DFT results

## K2BeGeTe4 (space group #82), +3% biaxial strain parallel to (001)
rSCAN results
calculated min. direct gap: 1.599 eV

## HfSn2S4Se2 (space group #8), -1.2% biaxial strain parallel to (001)
HSE06+D3(BJ) results
calculated min. direct gap: 1.624 eV
E(ε) − E(0): 3.307 meV atom⁻¹
half-trace of the in-plane stress tensor (compression negative): -1.973 GPa

## Zn2Al2Se5 (space group #164)
DD-r²SCANH results
calculated min. direct gap: 1.833 eV

## AlB2N3 (space group #186), -0.5% biaxial strain parallel to (0001)
DFT-HSE06 results
calculated min. direct gap: 6.578 eV

## Ga2TaAsO8 (space group #65), -1.2% biaxial strain parallel to (010)
DSH+SOC results
calculated min. direct gap: 4.399 eV

## Sn2PdTeS4Se (space group #1)
r²SCAN+D3(BJ) results
calculated min. direct gap: 1.040 eV

## Cu2MgSnS2Se2 (space group #5)
DFT-HSE06 results
calculated min. direct gap: 1.306 eV
hole effective mass (harmonic mean over directions): 0.411 m_0

## SrHOI (space group P63mc)
B3LYP+SOC results
calculated min. direct gap: 4.637 eV

## ScAlN2 (space group #166), -2.4% [11-20] uniaxial strain, lateral dimensions fixed
DFT-HSE06 results
calculated min. direct gap: 3.831 eV

## AuSH (space group P-1)
HISS results
calculated min. direct gap: 2.420 eV

## CsYLuF7 (space group Amm2), on the lattice of CsLuScF7
DD-r²SCANH results
calculated min. direct gap: 12.07 eV

## β-GaS
HSE06+D3(BJ) results
calculated min. direct gap: 2.765 eV
measured: smallest direct gap = 2.92 eV (modulated reflectance at room temperature)